formula	space group	system	theory	remark	result	experimental value
InAgAuY	F-43m, no. 216	-	revTPSS	-	D(E) averaged from about 0.2 eV below to about 0.2 eV above EF 0.355 states/eV per atom; mean Fermi speed 7.480 10⁵ m/s	-
KSnSe3	P-1	-	PBEsol	doubtful	mean electronic dielectric constant ε∞ 7.167; mean long-wavelength refractive index 2.677	-
ZrSe2I2	C2/m, no. 12	+2% (001) biaxial strain	rVV10	-	softest optical mode frequency at q = 0 (negative if unstable) 40.08 1/cm	-
Li4RaSb2	R-3m	-0.5% biaxial strain in the (0001) plane	PBEsol	-	volume 24.6 Å^3/atom	-
WGe2	I4/mmm, no. 139	+2% (001) biaxial strain, out-of-plane dimension fixed	PBEsol	-	softest optical mode frequency at q = 0 (negative if unstable) 152.2 1/cm	-
Sr4SeTe3	Cmmm, no. 65	-	r²SCAN	-	formation energy from the elements -2.11 eV/atom	-
β-WP2	-	+2% (100) biaxial strain, out-of-plane dimension fixed	PBEsol	without LO-TO splitting	highest optical phonon frequency at Γ 503 1/cm	unstrained WP2 (Cmc21): highest zone-centre phonon 550 cm⁻¹ (single crystal, Raman scattering)
TaTi2Ge3	Pmmm, no. 47	-	PBEsol+DMFT	-	largest screened d-shell local moment in the paramagnetic phase 0.188 Bohr magnetons; instantaneous d-shell moment (maximum over sites) 1.611 Bohr magnetons; effective mass enhancement 1.124	-